Calculated properties

| Compound | Space group | System | Method | Remark | Result | measured |
|---|---|---|---|---|---|---|
| CoNi2Cu4 | Imm2 | - | DFT (PBE) | - | maximum first-shell Co–neighbour separation r<sub>max</sub> 2.580 Å | - |
| Fe-Co-Pt compound Fe<sub>3</sub>Co<sub>2</sub>Pt | Cmmm | - | r2SCAN meta-GGA | - | net magnetic moment μ 2.20 μB per atom | - |
| ZnF<sub>2</sub> (zinc fluoride) | Pnma | under 2.5 GPa | DFT (PBEsol) | - | volume per atom 11.0 Å³ per atom | ZnF2 (P42/mnm) at ambient pressure: volume = 11.56 Å³/atom (293 K, diffraction) |
| Cr<sub>8</sub>Ag<sub>5</sub>O<sub>16</sub> (chromium silver oxide) | P-1 | - | PBE+U | - | formation energy -1.72 eV/atom | - |
| AlBN2 | P-6m2 | at 2 GPa | DFT (PBE) | - | calculated band-gap energy 2.10 eV | - |
| BaNbAsO<sub>6</sub> | P312 | - | MACE-MPA-0 (machine-learned potential) | - | B<sub>0</sub> 89 GPa | - |
| KCu<sub>4</sub>Se<sub>3</sub> (potassium copper selenide) | P4/mmm | under uniaxial strain of +1.2% in the [100] direction | MACE-MPA-0 (machine-learned potential) | - | volume per atom 20.5 Å³ per atom | - |
| Ba<sub>2</sub>CaWO<sub>6</sub> (barium calcium tungsten oxide) | I4/m | (110) plane strained biaxially by -4.5% | DFT (PBEsol) | - | CBM effective mass 0.79 m_0 | - |
| MgSiAs2O8 | Amm2 | +2% uniaxial strain along [010] | mBJ | - | CBM effective mass 0.50 m_0 | - |
| KLiTe (potassium lithium telluride) | P4/nmm | (001) plane strained biaxially by +3% | DFT (PBEsol) | without LO-TO splitting | highest-frequency Γ mode without LO–TO splitting 321 cm^-1 | - |
| Sn<sub>5</sub>SbAs<sub>6</sub> | Cm | (100) biaxial strain, ε<sub>∥</sub> = +1%, ε<sub>⊥</sub> = 0 | vdW-DF-cx | doubtful: it includes the strain energy of another functional's geometry | elastic strain energy 8.532 meV per atom | - |
| NiAs-type VS | P63/mmc | - | DFT-LDA | - | volume per atom 12.5 Å³ per atom | volume = 14.21 Å³/atom (diffraction) |
| Co3C | Pnma | -3.6% uniaxial strain along [100], other dimensions held | MACE-MPA-0 (machine-learned potential) | - | elastic strain energy 14.62 meV per atom; σ<sub>uniaxial</sub> (tensile > 0) -15.54 GPa | - |
| Ga<sub>3</sub>Al<sub>3</sub>NP<sub>5</sub> | Pmm2 | - | PET-OMAD-S (machine-learned potential) | - | minimum optical phonon frequency ω<sub>min</sub> at the Γ point (imaginary modes negative) 65.60 cm^-1 | - |
| Hf<sub>3</sub>RuN<sub>4</sub> (hafnium ruthenium nitride) | R-3m | - | DFT (PBE) | - | volume per atom 11.2 Å³ per atom | - |
| TiVO3 | R3c | +2% biaxial strain in the (10-10) plane | r2SCAN meta-GGA | - | net magnetic moment μ 0.00 μB per atom | - |
| Cd<sub>2</sub>SSe | P-4m2 | (001) plane strained biaxially by +4.5% | DFT (PBEsol) | - | unit cell dimension a 4.404 Å; c 5.544 Å; calculated density 5.186 g cm⁻³; mean nearest-neighbour distance 2.583 Å; shortest center-to-vertex distance in the S coordination polyhedron 2.563 Å; maximum first-shell S–neighbour separation r<sub>max</sub> 2.563 Å | - |
| 3R-MoTe2 | R3m | - | r²SCAN+rVV10 | - | minimum optical phonon frequency ω<sub>min</sub> at the Γ point (imaginary modes negative) 120.3 cm^-1 | - |
| stannite Cu<sub>2</sub>MnSnSe<sub>4</sub> | I-42m | - | DFT (PBE) | - | DOS near E<sub>F</sub> (about ±0.2 eV) 0.240 states/eV per atom; near-E<sub>F</sub> spin polarization 9.53 %; highest spin moment of any atom 4.439 μB | - |
| LuBiAl<sub>2</sub>O<sub>6</sub> (lutetium bismuth aluminum oxide) | P4/mmm | - | HSE06@PBE | - | calculated band-gap energy 4.01 eV | - |
| Ba<sub>2</sub>AlTaO<sub>6</sub> (barium aluminum tantalum oxide) | P4/mmm | - | revTPSS | doubtful | hole effective mass (harmonic mean over directions) 1.373 m_0 | - |
| RuFeP<sub>6</sub>O<sub>18</sub> | P-1 | - | PBE+U | - | unit cell dimension a 5.155 Å; b lattice parameter 7.182 Å; c 10.57 Å | - |
| NaTlZn<sub>2</sub>Br<sub>6</sub> (sodium thallium zinc bromide) | Pmm2 | under 5 GPa | DFT (PBEsol) | - | calculated density 5.660 g cm⁻³; mean nearest-neighbour distance 2.532 Å; ⟨d⟩ from the Br site to its 2 NNs 2.549 Å | - |
| Zn<sub>3</sub>SeTe<sub>2</sub> | Imm2 | - | DFT (PBEsol) | doubtful | static ε<sub>r</sub> 11.4 | - |